Simulation summary

Q: What does AM05 give for η2-AlCu?
A: The calculated band gap is 0.00 eV.
Experiment gives it a band gap of 0 eV (metallic, no gap).

Q: What does Tersoff (force field) give for 3C-CSi in F-43m, no. 216 (-1% (111) biaxial strain)?
A: The volume is 10.2 Å³/atom.
Experimentally, unstrained CSi (F-43m) has a volume of 10.35 Å³/atom (diffraction).

Task: estimate the GGA-PBEsol result for C2NbSi in P3m1, no. 156 (-1.5% [1-100] uniaxial strain).
Answer: mean transverse strain 0.362 %

Task: estimate the SevenNet-l3i5 (machine-learned potential) result for O4PbS in Pmn2_1, no. 31.
Answer: bulk modulus 28 GPa
In the lab, O4PbS (Pnma) shows a bulk modulus of 59 GPa (synchrotron X-ray diffraction in a diamond anvil cell).

Task: estimate the PBE+U result for HfNb2NiO8 in P2, no. 3.
Answer: volume 11.9 Å³/atom

Q: What does r2SCAN meta-GGA give for omega-phase Zr?
A: The lattice constant a is 5.038 Å, the lattice constant c is 3.159 Å, the density is 6.546 g/cm³, the mean distance to the nearest neighbour is 2.992 Å and the shortest distance from Zr to another atom is 2.908 Å.
Measurements on it find a = 5.036, c = 3.109 Å (ω, 298 K, metastable, retained after high pressure) and a density of 6.59 g/cm³ (ω).

Task: estimate the SevenNet-0 (machine-learned potential) result for CuNbO3 in R-3, no. 148.
Answer: lowest optical phonon at the zone centre (negative if imaginary) 73.08 cm⁻¹

Task: estimate the HSE06@PBE result for HfO6Pb2Zr in P4/mmm, no. 123 (at p = 16 GPa).
Answer: calculated band gap 3.48 eV

Q: What does GGA-PBE give for HfZrS2Se2 in Cm (+2.25% uniaxial strain along [001])?
A: The electron effective mass is 0.48 m_e.

Task: estimate the GGA-PBEsol result for CN4Zr5 in C2/m, no. 12 (+1% (001) biaxial strain).
Answer: volume 12.2 Å³/atom

Task: estimate the HSE06@PBE result for Mo2S3Se in P2_1/m, no. 11 (+1.2% (001) biaxial strain).
Answer: calculated band gap 1.19 eV
When Mo2S3Se (alloy, P63/mmc) is measured, the optical gap is 1.79 eV (1 layer, photoluminescence).

Q: What does SevenNet-l3i5+D3(BJ) (machine-learned potential) give for AlKO6Zr2 in Amm2, no. 38 (remark: without LO-TO splitting)?
A: The highest zone-center phonon is 846 cm-1.